Computed values

Within r2SCAN+rVV10, zavaritskite (BiOF) is found to have a total magnetic moment per atom of 0.00 μ_B/atom.

Within the Bethe-Salpeter equation (on r2SCAN's bands), Pb2C2O4Cl2 (C2/m) is found to have a total oscillator strength f_tot of the first bright exciton of 0.53 per nm³, an exciton singlet–triplet splitting of 553.1 meV, an E_b^BSE (lowest singlet exciton) of 1.495 eV and a splitting between the lowest singlet and the lowest bright exciton of 906 meV.

La4Lu (R-3m) was studied in r2SCAN+rVV10, where its maximum atomic magnetic moment μ_max equals 0.16 μ_B, its saturation magnetic polarisation J_s equals 0.00 T, its unsigned degree of spin polarisation at E_F equals 0.0 % and its FM stabilisation energy against the most favourable competing order equals -17 meV per magnetic atom.

PdBaP (P-6m2) was studied in r2SCAN meta-GGA, where its electron-phonon resistivity at 300 K equals 29.6 micro-ohm cm.

SnPSeS2 (Pc) (wavelength: 2090) was studied in at 2090 nm, r2SCAN carried to HSE06's gap by Miller's rule, where its maximum phase-matched d_eff at 2090 nm equals 10.86 pm/V, its NLO FOM d²/n³ (phase-matched, 2090 nm) equals 5.42 pm²/V², its powder SHG coefficient at 2090 nm equals 27.39 pm/V and its maximum SHG coefficient d for parallel pump and harmonic polarizations at 2090 nm equals 46.50 pm/V.

BaCuScS3 (Cmcm) was studied in r2SCAN meta-GGA, where its volume per atom equals 21.4 Å3/atom.

Within r2SCAN meta-GGA, Li8B18O (C2/m) is found to have a B_0 of 128 GPa.

Within r2SCAN meta-GGA, CaZrGeO5 (P-1) is found to have a ΔH_f of -2.98 eV/atom.

Within PBEsol with the coupling to phonons, padmaite (PdBiSe) is found to have a Sommerfeld coefficient of 4.55 mJ/(mol K²).

Within r2SCAN meta-GGA, ZnCaPH (P63mc) is found to have a ΔH_f of -0.84 eV/atom.

AlInSiO4 (P63) was studied in the Bethe-Salpeter equation (on r2SCAN's bands), where its E_b^BSE (lowest singlet exciton) equals 0.668 eV, its splitting between the lowest singlet and the lowest bright exciton equals 0.000 meV, its energy spacing from the lowest singlet exciton (S_1) to the first nondark one equals 0.000 meV, its total oscillator strength f_tot of the first bright exciton equals 5.84 per nm³, its oscillator strength of the first bright exciton along its strongest polarization direction equals 8.8 per nm³ and its exciton singlet–triplet splitting equals 984.8 meV.

SnI2 (Pnma) was studied in optB88-vdW, where its calculated direct band gap equals 1.95 eV. In experiments on SnI2 (layered 2H-PbI2 type (1T) monolayer, P-3m1), the band gap is 2.94 eV (monolayer, film, scanning tunnelling spectroscopy).

Within r2SCAN meta-GGA, RhOs2 (P63/mmc) is found to have a total magnetic moment per atom of 0.00 μ_B/atom.

Within PBEsol, Reuss's bound at 300 K, BiCdLi (F-43m) is found to have a B_R (300 K, PBEsol) of 35 GPa.

CdCs2GeTe4 (I-42m) was studied in r2SCAN+rVV10, where its volume per atom equals 37.8 Å3/atom.

Within r2SCAN meta-GGA, ZrAgCsTe3 (Cmcm) is found to have a volume per atom of 34.3 Å3/atom.

Within G₀W₀@r2SCAN, ScO2H (Cmc21) is found to have a smallest direct bandgap in single-shot GW (G₀W₀) with spin–orbit effects of 7.32 eV and a calculated energy difference between the lowest direct and fundamental quasiparticle gaps (G₀W₀ including spin–orbit coupling) of 0.00 eV.

RbTlSb2Te4 (C2) was studied in r2SCAN, of the electrons alone, where its n_max − n_min equals 1.166 and its refractive index (RI) equals 3.272.

Within r2SCAN meta-GGA, HfBe (Cmcm) (remark: the magnetic order is undecided) is found to have a total magnetic moment per atom of 0.14 μ_B/atom.

senarmontite (Sb2O3) was studied in r2SCAN meta-GGA, where its total magnetic moment per atom equals 0.00 μ_B/atom.

Li5OBr3 (Immm) was studied in r2SCAN meta-GGA, where its ΔE vs. competing phases equals 25 meV/atom.

Mg2BaSb2 (I4/mmm) was studied in r2SCAN meta-GGA, where its ε_inf equals 10.12, its min ω_opt(Γ) equals 50 cm^-1, its frequency of the highest optical mode at the Γ point (LO–TO splitting included) equals 274 cm^-1 and its average polar-mode frequency ⟨ω⟩ equals 58 cm^-1.

Within r2SCAN+rVV10, Ga3AlSb4 (I-42m) is found to have a calculated VBM–CBM gap of 0.72 eV.

Within HSE06 hybrid DFT, SbNF8 (P1) is found to have a calculated direct band gap of 4.89 eV.